Computed values

## As4 Ca1 Mg5 in P-3m1
LDA results
mean atomic volume: 21.2 Å³/atom

## Nb1 P1 S1 in Immm
PET-MAD-S 1.6 (machine-learned potential) results
mean atomic volume: 16.3 Å³/atom
experiment: volume 16.08 Å³/atom (diffraction)

## Cs2 La2 S1 Se3 in P3m1, (0001) in-plane biaxial strain of +1.5%
PBEsol results
mean atomic volume: 34.5 Å³/atom

## Cd1 Mg2 O4 Zn1 in I-4
vdW-DF-C09 results
mean atomic volume: 13.0 Å³/atom

## Au1 Ni1 O2 in R-3m
PBEsol results
mean atomic volume: 11.2 Å³/atom

## TaW4Ti in Cmm2
EAM (force field) results
mean atomic volume: 16.4 Å³/atom

## PbTe in P63/mmc, +2.4% biaxial strain in the (11-20) plane
MACE-MPA-0 (machine-learned potential) results
mean atomic volume: 36.7 Å³/atom
experiment: unstrained PbTe (Fm-3m): volume 33.90 Å³/atom (diffraction)

## Cu5 Sr1 in F-43m
optB88-vdW results
mean atomic volume: 16.1 Å³/atom
experiment: Cu5 Sr1 (P6/mmm): volume 16.21 Å³/atom (diffraction)

## H2 Te1 Ti1 in Cm
MS-PBEl results
mean atomic volume: 12.1 Å³/atom

## Be1 Te3 Zn2 in Imm2
PET-MAD-S 1.6 (machine-learned potential) results
mean atomic volume: 26.5 Å³/atom

## BaMgAuAg in R3m
MACE-MPA-0 (machine-learned potential) results
mean atomic volume: 28.5 Å³/atom

## tetragonal ZrO2
PBEsol results
mean atomic volume: 11.1 Å³/atom
experiment: volume 11.16 Å³/atom (diffraction)